{"formula": "B₂F₃I₃", "sg": "P6̄", "case": "at 1 GPa", "xc": "HSE06+D3", "calculated energy gap [eV]": 3.4}
{"formula": "FeGaIn", "sg": "Pmmm", "case": "spins alternating (001) planes", "xc": "PBEsol", "calculated energy gap [eV]": 0.0}
{"formula": "Sb4Ta2O11", "sg": "P-1", "xc": "HSE06", "calculated energy gap [eV]": 3.8}
{"formula": "MgZn₅Te₆", "sg": "P3m1", "xc": "WC", "calculated energy gap [eV]": 1.2}
{"formula": "Lu₂Rh₅B₄", "sg": "Fmmm", "xc": "HSE06", "calculated energy gap [eV]": 0.0}
{"formula": "ordered LiCl₀.₅I₀.₂₅Br₀.₂₅", "sg": "I4̄", "xc": "AM05", "calculated energy gap [eV]": 4.8}
{"formula": "CsCdTlP₂", "sg": "C2/m", "case": "on the lattice of CsCdInP2", "xc": "r²SCAN", "calculated energy gap [eV]": 0.4}
{"formula": "Sr₂TaNO₃", "sg": "Immm", "case": "at 8 GPa", "xc": "BEEF-vdW", "calculated energy gap [eV]": 0.7}
{"formula": "La₄PtSeS₂", "sg": "P2/m", "xc": "HISS+SOC", "calculated energy gap [eV]": 0.0}
{"formula": "TiZrVS6", "sg": "P3m1", "case": "on the lattice of HfZrVS6", "xc": "HSE06", "calculated energy gap [eV]": 0.2}
{"formula": "In₇P₃As₃Sb", "sg": "Imm2", "case": "+2.25% shear strain between [100] and [001]", "xc": "HSE06", "calculated energy gap [eV]": 0.5}
{"formula": "AgAlSnS₄", "sg": "C2", "xc": "HSE06", "calculated energy gap [eV]": 2.1}
{"formula": "CoIrPt4Al8", "sg": "C2/m", "case": "-0.8% biaxial strain in the (010) plane", "xc": "r2SCAN+rVV10", "calculated energy gap [eV]": 0.0}
{"formula": "TiTaFePt", "sg": "F4̄3m", "xc": "BLYP", "calculated energy gap [eV]": 0.0}
{"formula": "Lu₂S₃", "sg": "Pnma", "case": "-2% uniaxial strain along [001]", "lab value": "unstrained Lu2S3 (R-3c): band gap 3.2 eV", "xc": "HSEsol", "calculated energy gap [eV]": 1.4}
{"formula": "Sc3Ga2N5", "sg": "I-4m2", "case": "-2.4% biaxial strain in the (001) plane", "xc": "PBEsol", "calculated energy gap [eV]": 1.8}
{"formula": "Ge₂Te", "sg": "Cmcm", "xc": "HSE06", "calculated energy gap [eV]": 0.0}
{"formula": "AgCd₂GaS₄", "sg": "Pm", "lab value": "AgCd2GaS4 (orthorhombic): optical gap 2.15 eV (300 K, n-type)", "xc": "HSE06", "calculated energy gap [eV]": 0.4}
{"formula": "ScFeC2", "sg": "Amm2", "xc": "HSE06", "calculated energy gap [eV]": 0.0}
{"formula": "Hf₂TiNi₄Ge₄", "sg": "Immm", "case": "+1.6% uniaxial strain along [010]", "xc": "PBEsol", "calculated energy gap [eV]": 0.0}
{"formula": "rutile MgF₂", "case": "+3% biaxial strain in the (110) plane", "lab value": "unstrained MgF2 (P42/mnm): band gap 12.2 eV", "xc": "PBEsol", "calculated energy gap [eV]": 6.5}
{"formula": "CaC₂", "sg": "I4/mmm", "xc": "GW (G₀W₀@PBE)", "calculated energy gap [eV]": 3.0}
{"formula": "TiNbO₄", "sg": "I4̄m2", "xc": "PBEsol", "calculated energy gap [eV]": 0.0}
{"formula": "rock-salt ScSb", "sg": "Fm3̄m", "xc": "vdW-DF2", "calculated energy gap [eV]": 0.0}
{"formula": "TeSe₃O", "sg": "P1", "case": "+1.5% biaxial strain in the (001) plane", "xc": "r²SCAN", "calculated energy gap [eV]": 1.3}
{"formula": "GdYO₄", "sg": "C2/m", "case": "C2/m order with 64% unlike pairs", "xc": "HSE06", "calculated energy gap [eV]": 5.5}
{"formula": "MnNiSb₂", "sg": "P3̄m1", "xc": "HSE06", "remark": "not the ground state", "calculated energy gap [eV]": 0.0}
{"formula": "TaW₂SnS₈", "sg": "P3m1", "case": "+3% uniaxial strain along [11-20]", "xc": "rev-vdW-DF2", "calculated energy gap [eV]": 0.0}
{"formula": "Ag₃POTe₃", "sg": "Cm", "xc": "PBEsol", "calculated energy gap [eV]": 0.0}
{"formula": "PbClI", "sg": "P4/nmm", "xc": "HSE06", "calculated energy gap [eV]": 3.5}
{"formula": "Pd₅Bi", "sg": "Cmme", "case": "+2.25% uniaxial strain along [100]", "xc": "optB86b-vdW", "calculated energy gap [eV]": 0.0}
{"formula": "Zr₄B₂SbS", "sg": "P6̄m2", "xc": "PBEsol", "calculated energy gap [eV]": 0.0}